r2SCAN gives cubic La₁₂Co₆Ga (No. 204) a density of 6.67 g/cm³, an energy above competing phases of 75 meV/atom, a cohesive energy of 4.18 eV/atom and a states at Fermi level of 0.81 per eV per atom.

HSE06 predicts that Cu2CdGeTeS3 (Cm) has a calculated band gap of 1.21 eV.

r2SCAN gives cubic Fe₃Sn (No. 221) a net magnetic moment of 1.98 μB/atom. In experiments on Fe3Sn (P63/mmc), the net moment is 1.7 μB/atom (at 2 K, by SQUID magnetometry, on a single crystal).

HSE06 gives SrMg2H6 (P4/mmm) a calculated band gap of 3.77 eV.

r2SCAN predicts that monoclinic Fe₇Ga₃ (No. 12) has a bulk modulus of 152 GPa.

r²SCAN+U gives MnW(PO4)2 (P21/m) a largest atomic moment of 4.14 μB, a magnetisation of 0.00 T and a lead of parallel spins over the best other order of -14 meV per magnetic atom.

r2SCAN gives Cu2O (Pn-3m) a density of 6.21 g/cm³, an energy above competing phases of 27 meV/atom and a cohesive energy of 4.03 eV/atom. Measurements on it find a density of 5.975 g/cm³ (cuprite) and a cohesive energy of 1094.4 kJ/mol, or 3.7809 eV per atom (298.15 K, atomisation enthalpy at 298 K).

r2SCAN gives orthorhombic LaCrSe₃ (No. 62) a shear modulus of 41 GPa and a Young's modulus of 105 GPa.

r2SCAN gives orthorhombic VNiAl (No. 63) a largest atomic moment of 0.89 μB, a magnetisation of 0.00 T, a size of the spin polarisation at Fermi level of 0.00 % and a lead of parallel spins over the best other order of -15 meV per magnetic atom.

r²SCAN+rVV10 predicts that monoclinic Na₃YBr₆ (No. 14) has a density of 3.70 g/cm³, an energy above competing phases of 7 meV/atom and a cohesive energy of 3.59 eV/atom.

r²SCAN+U predicts that tetragonal GeVO₄ (No. 109) has a density of 5.43 g/cm³ and an energy above competing phases of -1 meV/atom.

r2SCAN gives rhombohedral In₂Se₂S (No. 160) a volume of 27.3 Å³/atom.

PBEsol predicts that the (0 0 1) surface plane of orthorhombic La₃Ni₂Ge₂ (No. 57) (ISPIN = 1) has a surface energy of 1.00 J/m2.

r2SCAN gives FeB-type MnB (Pnma) a net magnetic moment of 1.04 μB/atom. Measurements on MnB (Pnma) find a saturation moment per atom of 0.9182 μB (powder, magnetometry).

r2SCAN gives CoRu3 (P-6m2) a shear modulus of 163 GPa and a Young's modulus of 411 GPa.

rev-vdW-DF2 gives monoclinic S₂N₂ (No. 14) a volume of 16.2 Å³/atom.

HSE06 predicts that triclinic CuMn₂V₃(PO₄)₆ (No. 1) has a calculated band gap of 2.53 eV.

HSE06 gives Sr2GaTaO6 (I4/m) a calculated band gap of 5.70 eV.

GW (G0W0@HSE06) predicts that tetragonal KBa₂Ga₂F₁₁ (No. 139) has a calculated band gap of 11.54 eV.

r2SCAN gives the (1 0 1) surface plane of monoclinic Mg₂ZnS₃ (No. 9) a surface energy of 0.63 J/m2.

r2SCAN gives τ-boride Mo₂Co₂₁B₆ a formation energy of -0.13 eV/atom.

r2SCAN gives tetragonal LiAlO₂ (No. 92) a formation energy of -2.96 eV/atom. In experiments on it, the formation enthalpy is -1188.7 kJ/mol (γ, 298.15 K, solution calorimetry).

r²SCAN+rVV10 predicts that orthorhombic ScInTe₃ (No. 36) has a shear modulus of 14 GPa and a Young's modulus of 36 GPa.

HSE06 gives rhombohedral Mg₂ScSbO₆ (No. 146) a net magnetic moment of 0.00 μB/atom.